First-principles data

At the r²SCAN+rVV10 level, NF3 (nitrogen trifluoride) (P2_13, no. 198) shows a formation energy of -0.6 eV/atom.
At the HSE06 level, rock salt lead sulfide shows a formation energy of -0.6 eV/atom. In the lab, it shows a formation enthalpy of -100.4 kJ/mol (298 K).
According to HSE06, Zn2BeTe3 (Cmc2_1, no. 36) has a formation energy of -0.6 eV/atom.
At the r2SCAN level, NiAs-type PtPb shows a formation energy of -0.3 eV/atom. Experimentally, it has a formation enthalpy of -69.39 kJ/mol (high-temperature direct synthesis calorimetry).
According to r²SCAN+rVV10, TlPbF3 (R3m, no. 160) has a formation energy of -2.2 eV/atom.
According to r2SCAN, LaBiTeO6 (P212121) has a formation energy of -2.0 eV/atom.
At the r2SCAN level, MoGaSi (Fdd2, no. 43) shows a formation energy of -0.3 eV/atom.
According to r2SCAN, Fe8Co2Ga (C2/m, no. 12) has a formation energy of -0.1 eV/atom.
According to r2SCAN, MgAl2SiN4 (I-42m) has a formation energy of -1.5 eV/atom.
According to r2SCAN, Ca6Al4Sb7As (Pm) has a formation energy of -0.9 eV/atom.
At the r²SCAN+rVV10 level, TlNbSe3 (Cmc21) shows a formation energy of -0.7 eV/atom.
According to r2SCAN, alpha-ferric oxide (R-3c, no. 167) has a formation energy of -1.7 eV/atom. In experiments on it, the formation enthalpy is -1.708 eV/atom (haematite, 298.15 K).
According to r²SCAN+rVV10, Ba8Pb3Bi4PtO24 (R-3) has a formation energy of -2.0 eV/atom.
At the r2SCAN level, LiNi2Si (Fm-3m) shows a formation energy of -0.5 eV/atom.
According to HSE06+D3, PbBi2O4 (R-3m) has a formation energy of -1.0 eV/atom.
According to r2SCAN, Mo2CH (R-3m, no. 166) has a formation energy of -0.1 eV/atom.